Simulation summary

In experiments on unstrained MgTe (F-43m), the band gap is 3.5 eV (quoted in the Experimental column of Table 1). According to DFT-r2SCAN, NiAs-type MgTe (uniaxial [1-100] strain of -0.5%) has a computed smallest direct gap of 2.755 eV. At the DD-RSH-CAM level, Y3ScO6 (space group R-3, No. 148) (4 GPa) shows a computed smallest direct gap of 7.608 eV. At the DFT-r2SCAN level, Ba3CdO4 (space group Amm2, No. 38) (keeping the Ba3PbO4 lattice) shows a computed smallest direct gap of 0.701 eV. At the RS-DDH level, AlSbSe (space group P21/m, No. 11) (keeping the AlAsSe lattice) shows a computed smallest direct gap of 1.894 eV. At the GW (G0W0 from PBE) level, GaAl5As6 (space group Pmm2, No. 25) shows a computed smallest direct gap of 1.925 eV. At the DFT-HSE06 level, ordered In0.25Al0.75Sb0.25As0.75 (space group P3m1, No. 156) (under biaxial strain of +1% in the (0001) plane) shows a computed smallest direct gap of 1.111 eV, an energy relative to the unstrained structure of 2.259 meV atom⁻¹ and a direction-averaged in-plane stress σip (positive for tension) of 1.397 GPa. At the evGW0@PBEsol level, SrZnOTe (space group P63mc, No. 186) shows a computed smallest direct gap of 3.241 eV. At the GW (G0W0 from HSE06) level, Sn2HfF8 (space group C2/m, No. 12) (under biaxial strain of +0.75% in the (001) plane) shows a computed smallest direct gap of 7.018 eV. According to r2SCAN+D3(BJ), ZnN6 (space group P21/c, No. 14) has a computed smallest direct gap of 4.163 eV. According to LAK, Ca2AuO2I (space group R-3m) has a computed smallest direct gap of 3.250 eV. At the HSE12s level, Sr2GeO2S2 (space group C2/m, No. 12) shows a computed smallest direct gap of 3.525 eV. According to r2SCANh, Hg2Cd4S3Se3 (space group P3m1, No. 156) (keeping the Hg2Zn4S3Se3 lattice) has a computed smallest direct gap of 1.216 eV. In experiments on KCl (Fm-3m), the band gap is 8.4 eV (direct). At the HSE06@PBE level, rock-salt KCl (space group Fm-3m, No. 225) shows a computed smallest direct gap of 6.548 eV. According to DFT-HSE06, GeSn4S7Se3 (space group P3m1) has a computed smallest direct gap of 1.312 eV. At the DFT-r2SCAN level, Cs3Rb2AuSbP (space group R3m) shows a computed smallest direct gap of 1.606 eV. According to evGW0@r2SCAN, ordered Sr0.5Ca0.5ZrO3 (space group P4/mmm, No. 123) has a computed smallest direct gap of 5.503 eV and a median optical transition energy of 10.40 eV.